DFT results

| crystal | symmetry | system | method | remark | maximum zone-center phonon frequency (no LO-TO splitting) [cm^-1] | experiment |
|---|---|---|---|---|---|---|
| GaMnGe | P4/nmm, #129 | - | r²SCAN | without LO-TO splitting | 256 | - |
| PtRu₂Nb | P4/mmm, #123 | +1.12% shear deformation between [100] and [001] | HSE | without LO-TO splitting | 223 | - |
| KZnSO4F | C2/c | - | HSE | without LO-TO splitting | 1176 | - |
| BaO₂ | Cmcm, #63 | - | GGA-PBEsol | without LO-TO splitting | 892 | BaO2 (I4/mmm): highest zone-centre phonon = 843 cm⁻¹ (powder, Raman) |
| Zn₂Cd₂S₃Se | Cmm2, #35 | - | MACE-MPA-0 (machine-learned potential) | without LO-TO splitting | 273 | - |
| AgAuSn8 | C222 | -2% biaxial strain in the (100) plane | GGA-PBEsol | without LO-TO splitting | 156 | - |
| In4BSb5 | Imm2 | - | GGA-PBEsol | without LO-TO splitting | 524 | - |
| Sn₃Mn₄Sr₄Ge | I4mm, #107 | - | r²SCAN | not the ground state; without LO-TO splitting | 197 | - |
| In₂AuPd | P4/mmm, #123 | - | GGA-PBEsol | without LO-TO splitting | 157 | - |
| half-Heusler FeTaSb | - | +2.4% equibiaxial strain in (111) | r²SCAN | without LO-TO splitting | 277 | - |
| WCaO₄ | I4₁/a, #88 | +0.75% shear deformation between [001] and [110] | GGA-PBEsol | without LO-TO splitting | 906 | unstrained WCaO4 (I41/a): highest zone-centre phonon = 911 cm⁻¹ (room-temperature Raman scattering) |
| AlRu₂Sc₃ | P4/mmm, #123 | - | GGA-PBEsol | without LO-TO splitting | 329 | - |
| Cd₃Ir₂Fe | P4/mmm, #123 | in the unit cell of FeIr₂Al₃ | BEEF-vdW | without LO-TO splitting | 333 | - |
| Pt₄MoZr | Pmmm, #47 | - | PET-MAD-S 1.6 (machine-learned potential) | without LO-TO splitting | 200 | - |
| GaRu₅ | Cmmm, #65 | - | r²SCAN | without LO-TO splitting | 243 | - |
| BaTe | P6₃/mmc, #194 | - | r²SCAN | without LO-TO splitting | 117 | - |
| BaAu2 | P6/mmm | - | MACE-MPA-0 (machine-learned potential) | without LO-TO splitting | 100 | - |
| Ga₂AuLa | R3̄m, #166 | - | AM05 | without LO-TO splitting | 182 | - |
| PtAg | P4/nmm, #129 | - | r²SCAN | without LO-TO splitting | 179 | - |
| Ag₃Zr₆TiHf₂ | Cmmm, #65 | -1.5% equibiaxial strain in (001) | r²SCAN | without LO-TO splitting | 213 | - |
| RuMoV₂ | Fm3̄m, #225 | - | optB86b-vdW | without LO-TO splitting | 249 | - |
| hexagonal CoMnGe | - | uniaxial [112̄0] strain of +3% | SevenNet-0 (machine-learned potential) | without LO-TO splitting | 253 | - |
| CsY2TlS4 | P-6m2 | on the lattice of CsY2TlSe4 | r²SCAN | without LO-TO splitting | 281 | - |
| Rb2CuAuO4 | Amm2 | - | r²SCAN | without LO-TO splitting | 644 | - |
| LaPdGeO | P4/nmm | - | GGA-PBEsol | without LO-TO splitting | 459 | - |
| Ga₅IrY | P4/mmm, #123 | - | HSE | without LO-TO splitting | 242 | - |
| Rb2PtSe2 | Immm | - | GGA-PBEsol | without LO-TO splitting | 218 | - |
| CuNiTiSi₂ | I4̄m2, #119 | in the unit cell of ZrNiCuSi₂ | r²SCAN | without LO-TO splitting | 526 | - |
| Ti4O | Pm-3m | on the lattice of Zr4O | GGA-PBEsol | without LO-TO splitting | 294 | - |
| Ti₂HfN₂ | Immm, #71 | at 10 GPa | GGA-PBEsol | without LO-TO splitting | 667 | - |
| SnCoCa | P4/nmm, #129 | - | HSE | without LO-TO splitting | 200 | - |
| Pd₃Co | P4/mmm, #123 | +2% biaxial strain in (001), no Poisson relaxation | MEAM (force field) | without LO-TO splitting | 278 | - |